Computed values

r2SCANh gives orthorhombic Ga11Ge2In12P23 (#38) (treated as non-magnetic) a volume of 22.9 Å³/atom.

GGA-PBEsol gives hexagonal CKLaO4 (#187) a volume of 15.5 Å³/atom. Experiment gives CKLaO4 (Pcca) a volume of 14.27 Å³/atom (diffraction).

r2SCAN+U+rVV10 gives CuSO4 (Pnma) a volume of 11.1 Å³/atom. Experiment gives it a volume of 11.27 Å³/atom (100 K, diffraction).

GGA-PBEsol predicts that monoclinic C3Cr4 (#12) has a volume of 9.2 Å³/atom.